Calculated properties

Al2As3Ga in R3, #146 by rev-vdW-DF2 (remark: doubtful: it includes the strain energy of another functional's geometry) → heat of formation -0.4 eV per atom
Pb5S4Se2Sn in P-3m1, #164, +2.4% (11-20) biaxial strain, out-of-plane dimension fixed by SevenNet-l3i5 (machine-learned potential) → min. optical phonon freq. at Γ (imag. as negative) -77.14 cm⁻¹
GaHfPt2 in P6_3/mmc, #194, -0.75% biaxial strain parallel to (11-20) by PBEsol (remark: without LO-TO splitting) → highest phonon wavenumber at q = 0 (without LO–TO splitting) 233 cm⁻¹
Br2CsFSn in P2_1/m, #11 by HSE03+SOC → calculated bandgap energy 3.4 eV
CSi3 in P2/m, #10 by HSE06 → calculated bandgap energy 0.0 eV
Cu2NiSc3 in Cmmm, #65, external pressure of 8 GPa by HSE06 → min. optical phonon freq. at Γ (imag. as negative) 53.28 cm⁻¹
CsPZn in P6_3/mmc, #194 by SCAN → effective mass of electrons 0.36 m0
In2S3Sb2Se3 in R3m, #160, +2% (0001) biaxial strain, out-of-plane dimension fixed by HSE06+D3(BJ) → calculated lowest direct bandgap 1.420 eV, E_strain 8.327 meV/atom, direction-averaged in-plane stress σ_ip (positive for tension) 2.708 GPa
F6SrZn2 in P-31m, #162 by r²SCAN (remark: without LO-TO splitting) → highest phonon wavenumber at q = 0 (without LO–TO splitting) 450 cm⁻¹
zinc-blende MgTe by r²SCAN (remark: without LO-TO splitting) → highest phonon wavenumber at q = 0 (without LO–TO splitting) 238 cm⁻¹ [experimental value: MgTe (phase not stated): zone-centre TO phonon 235 cm⁻¹ (300 K, Raman spectroscopy)]
As2Be2GeP2Sn in C2, #5 by LDA → shear sound speed (polycrystalline) 3.420 km/s, Θ_D (elastic) 420.8 K
Si7Zr in Fm-3m, #225 by HSE06 (remark: doubtful) → DOS within ~0.2 eV of E_F 0.339 states/eV per atom
hexagonal FeGe in P6/mmm, -3.6% uniaxial strain along [1-100], other dimensions held by r²SCAN (remark: without LO-TO splitting) → highest phonon wavenumber at q = 0 (without LO–TO splitting) 339 cm⁻¹ [experimental value: unstrained FeGe (cubic B20, P213): highest zone-centre phonon 290 cm⁻¹ (single crystal, far-infrared reflectivity)]
Ag2NiSi in I4/mmm, #139 by HSE06 → average volume per atom 15 A^3/atom
GeIn2Ni3 in P6/mmm, #191, -2.4% biaxial strain parallel to (11-20) by HSE06 → DOS within ~0.2 eV of E_F 0.363 states/eV per atom, E_strain 8.556 meV/atom, direction-averaged in-plane stress σ_ip (positive for tension) -3.696 GPa
ordered Sn0.5Ge0.25Si0.25 in R3m, #160, -3% biaxial strain parallel to (0001) by LDA → E_strain 22.07 meV/atom, direction-averaged in-plane stress σ_ip (positive for tension) -4.437 GPa
h-MgO in P63/mmc, at 4 GPa by r²SCAN0 → calculated lowest direct bandgap 6.352 eV [experimental value: MgO (Fm-3m) at ambient pressure: band gap 7.8 eV]
Cl2Cs in I4/mmm, #139, [100] axis strained uniaxially by -1.5% by optB88-vdW → calculated lowest direct bandgap 1.986 eV
AuScSe2 in P-3m1, #164 by vdW-DF3-opt2 → average volume per atom 21 A^3/atom
GaIr2SnSr2 in P4mm, #99 by PET-OMAD-S (machine-learned potential) → elastic stiffness constant C44 27.52 GPa, isotropic Poisson ratio (VRH) 0.199, polycrystalline P-wave velocity 3.338 km/s, shear sound speed (polycrystalline) 2.047 km/s, Θ_D (elastic) 233.3 K
ordered PbGe0.5Si3.5 in R3m, #160, cell parameters taken from Sn2GeSi7 by r²SCAN → DOS within ~0.2 eV of E_F 0.091 states/eV per atom
CdMgO3Zn in P3m1, #156, [1-100] axis strained uniaxially by +0.75% by HSE06 → calculated bandgap energy 2.0 eV
BaMgP2Sr in Cm, #8 by GW (G0W0@HSE06) → calculated bandgap energy 2.0 eV
IrNi3 in Pm-3m, #221 by r²SCAN → density ρ 13.37 g/cm³, average nearest-neighbor distance 2.529 angstrom, a 3.576 angstrom, average of the 12 shortest interatomic distances from the Ni site 2.529 angstrom